Simulation summary

[DFT (r2SCAN)] BS (P6_3/mmc) (remark: doubtful: it includes the strain energy of another functional's geometry): heat of formation = 0.9 eV per atom
[SG4] Sc4Pt3Zn (P4/mmm), +1.6% biaxial strain in the (001) plane (remark: doubtful): strain energy per atom = 5.005 meV/atom
[PBEsol+D3(BJ)] rock-salt RbH (Fm-3m): bulk modulus B = 14 GPa; vs experiment: bulk modulus 10 GPa (powder, high-pressure X-ray diffraction)
[r2SCAN+D4] CdAl2C (P6_3/mmc), on the lattice of GaAl2C: density of states within about 0.2 eV of the Fermi energy = 0.298 states/eV per atom
[SOGGA] HfCo2NiSi5 (P3m1): average volume per atom = 14 A^3/atom
[OFR2] ZnSnS (Cmcm), at 1 GPa: density of states within about 0.2 eV of the Fermi energy = 0.253 states/eV per atom
[vdW-DF-cx] Ti5NbCu6 (Immm): calculated VBM–CBM gap = 0.0 eV
[hybrid DFT (HSE06)] CmS2 (Fm-3m): density of states within about 0.2 eV of the Fermi energy = 0.265 states/eV per atom, electron spin polarization in an energy window around E_F = 99.10 %, highest spin moment of any atom = 6.652 Bohr magnetons
[DFT-PBEsol] Y4InGaN2 (P-6m2): average volume per atom = 20 A^3/atom
[DFT (LDA)] Mg6MnAs2 (P-62m), -1.5% uniaxial strain along [0001]: net magnetization = 0.4 μB/atom
[SevenNet-0 (machine-learned potential)] BaCuZnAl (R3m): wavenumber of the lowest-lying optical phonon at the Brillouin zone centre (negative if imaginary) = 60.38 1/cm
[PET-OMAD-S (machine-learned potential)] NbPd6Cu (Amm2), +3% biaxial strain in the (010) plane: average volume per atom = 15 A^3/atom
[DFT-PBEsol] SrAu2SiS4 (I222): average volume per atom = 23 A^3/atom
[TPSSh] Bi3SbSeTe5 (R3m), at 2 GPa: calculated VBM–CBM gap = 0.6 eV
[DFT (r2SCAN)] Fe4Pt3Ni (Pmmm): average volume per atom = 13 A^3/atom
[DFT (r2SCAN)] Lu2Pt2O7 (Fd-3m), -2.4% biaxial strain in the (111) plane: CBM effective mass = 1.15 m_0
[hybrid DFT (HSE06)] SiGe (P6_3mc): density = 3.914 g/cc, mean NN distance = 2.401 Å, unit-cell edge length a = 3.920 Å, lattice parameter c = 19.27 Å, average Ge-site bond length (4 nearest neighbors) = 2.403 Å
[rigid-ion Morse (force field)] anatase-type SnO2 (I4_1/amd): energy difference ΔE with respect to the Pbcn phase = 77.00 meV/atom
[hybrid DFT (HSE06)] NaCaSb (F-43m): density = 3.061 g/cc, mean NN distance = 3.193 Å, unit-cell edge length a = 7.375 Å, average Sb-site bond length (8 nearest neighbors) = 3.193 Å
[HSE03] Y2NiSnO6 (P4/mmm): net magnetization = 0.2 μB/atom
[DFT-PBEsol] Cr3Zn (Cmmm) (remark: without LO-TO splitting): highest Γ-point phonon frequency = 330 1/cm
[DFT (r2SCAN)] Cs2UO4 (I4/mmm), +0.75% biaxial strain in the (001) plane: strain component in the direction normal to (001) = -0.585 %
[hybrid DFT (HSE06)] moganite (SiO2) (C2/c), +0.8% biaxial strain in the (010) plane: calculated VBM–CBM gap = 7.7 eV; vs experiment: unstrained SiO2 (phase not stated): band gap 9.0 eV (indirect)
[vdW-DF] SnReF6 (R-3): CBM effective mass = 2.06 m_0
[hybrid DFT (HSE06)] AuSi4P2 (C2/m): density of states within about 0.2 eV of the Fermi energy = 0.221 states/eV per atom
[PET-OMAD-S (machine-learned potential)] GaAl4AsSb4 (R3m): stiffness matrix element C44 = 25.87 GPa, ν_VRH = 0.266, Vickers hardness (empirical model) = 4.369 GPa, longitudinal sound velocity v_l (polycrystalline) = 4.539 km s⁻¹, transverse sound velocity v_t of the polycrystalline aggregate = 2.562 km s⁻¹, Debye temperature from elastic wave velocities = 279.9 K
[HSEsol] CsLiAg4Bi2 (P3m1): calculated VBM–CBM gap = 0.0 eV
[RPA@r2SCAN] Pd2NiSiGe2 (P-4m2): heat of formation = -0.2 eV per atom
[PBEsol+D3(BJ)] Al6Se5S (P3m1): CBM effective mass = 0.50 m_0
[hybrid DFT (HSE06)] Ag3Cd2PO6 (C2/m): average volume per atom = 13 A^3/atom
[DFT-PBEsol] Cr2GaC MAX phase (P63/mmc), +3% uniaxial strain along [0001], other dimensions held: density of states within about 0.2 eV of the Fermi energy = 0.860 states/eV per atom, strain energy per atom = 10.53 meV/atom, uniaxial stress (tension positive) = 10.11 GPa
[r2SCAN+rVV10] MnCo4Al2Ga (Pmmm) (remark: doubtful): density of states within about 0.2 eV of the Fermi energy = 0.333 states/eV per atom, electron spin polarization in an energy window around E_F = 46.35 %, highest spin moment of any atom = 3.303 Bohr magnetons